First-principles data

Formula	Space group	System	Theory	Remark	Result	measured
L10 PtNi	-	Na_Ni, 1 of 16 replaced	HSE06 hybrid DFT	doubtful: it includes the strain energy of another functional's geometry	substitutional energy 1.05 eV	-
cadmium germanium nitride (CdGeN2)	I-42d, No. 122	Ag_Cd, 10% Ag substitution	r2SCAN meta-GGA	-	cell spin magnetic moment 1 μ_B; maximum local spin moment 0.273 μ_B	-
Ni4TiP2	P4_2/mnm, No. 136	-	PET-OMat-S (machine-learned potential)	-	bulk modulus B 192 GPa	-
B19 TiAu	Pmma	(100) surface, 13.8 Å film	EAM (force field)	-	surface energy γ 1.04 J/m^2	-
TiCuB	Cmcm	(001) surface, 7.5 Å film	r2SCAN meta-GGA	-	E_vac − EF 4.02 eV	-
Pb3La5Se	P6_3/mcm, No. 193	neutral Xe_i, vs. pure elements, 36 atoms/cell	MACE-MPA-0 (machine-learned potential)	-	formation enthalpy 2.28 eV	-
(0001) CrMo2 surface	P-3m1, No. 164	thickness t = 10.6 Å	DFT-LDA	doubtful: it includes the strain energy of another functional's geometry	surface energy γ 3.46 J/m^2	-
chalcostibite copper antimony disulphide	Pnma, No. 62	-	r2SCAN meta-GGA	-	volume 20.9 Å³ per atom	volume = 20.70 Å³/atom (diffraction)
Rh2InP	Pmmn	-	DFT (PBEsol)	-	Debye temperature (elastic) 366.1 K	-
SrPtAl2	R-3m	-	SOGGA	doubtful: it includes the strain energy of another functional's geometry	formation energy from the elements -0.64 eV atom⁻¹	-
(1 1 0) beta-barium fluorozirconate surface	-	thickness t = 9.5 Å	r2SCAN+D3(BJ)-ATM	-	ionization potential (IP) 8.82 eV	-
Ga8Cu4Y	C2/m, No. 12	Pd_Cu, 1 of 8 replaced	DFT (PBEsol)	-	average DOS within approximately ±0.4 eV of the Fermi level 0.291 states/eV per atom	-
CaY3Pt8	P3m1	neutral Y vacancy (next to 12 Pt and 4 Y), 36-atom cell, from the pure elements	MS-B86bl	doubtful: it includes the strain energy of another functional's geometry	formation enthalpy 2.70 eV	-
VMg2Br6	C2/m, No. 12	atomically thin sheet, number of layers: 2	rev-vdW-DF2	doubtful: differences from other cells or methods may come from unequal k-meshes, smearings or other settings	conduction-band effective mass 1.83 m_e	-
Pt2La3	R-3, No. 148	Sr_La (10-fold site), 1 of 18 replaced	r2SCAN+D3(BJ)-ATM	-	average DOS within approximately ±0.4 eV of the Fermi level 0.884 states/eV per atom	-
L12 Cu3Au	Pm-3m, No. 221	Pt_Au, 1 of 8 replaced	r2SCAN meta-GGA	-	average DOS within approximately ±0.4 eV of the Fermi level 0.265 states/eV per atom	-
Ni6Pd2Fe	C2/m, No. 12	-	DFT (PBEsol)	-	longitudinal sound speed in the polycrystalline material 5.840 km/s; transverse elastic wave velocity in the polycrystal 3.052 km/s; Debye temperature (elastic) 450.2 K	-
MnTiF6	Fm-3m	Cl substituting for F, 1 in 24	r2SCAN meta-GGA	-	cell spin magnetic moment 20 μ_B; maximum local spin moment 4.387 μ_B	-
FeKAs	P4/nmm, No. 129	-	DFT (PBEsol)	-	bulk modulus B 15 GPa	-
(11-20) Cu5NiPt2 surface	R3m, No. 160	thickness t = 6.6 Å	optB88-vdW	doubtful: it includes the strain energy of another functional's geometry	surface energy γ 2.13 J/m^2	-
NbSi7N8O4	P1, No. 1	near configuration	PBEsol+DMFT	-	maximum long-time d-shell magnetic moment in the paramagnetic phase 0.041 μ_B; largest unscreened (instantaneous) d-shell local moment 1.462 μ_B	-
(10-10) PbZnF6 surface	R-3, No. 148	thickness t = 7.6 Å	r2SCAN+rVV10	-	computed lowest direct bandgap 1.161 eV	-
LiNbO3-type zinc metatitanate	R3c, No. 161	Re_Ti, 1 of 8 replaced	r2SCAN meta-GGA	doubtful: differences from other cells or methods may come from unequal k-meshes, smearings or other settings	maximum local spin moment 1.627 μ_B	-
Ru2CoNb3Si3	Amm2, No. 38	-	optB88-vdW	doubtful: it includes the strain energy of another functional's geometry	alloy formation enthalpy from the P-62m parent compounds NbRuSi and NbCoSi 3.271 meV atom⁻¹	-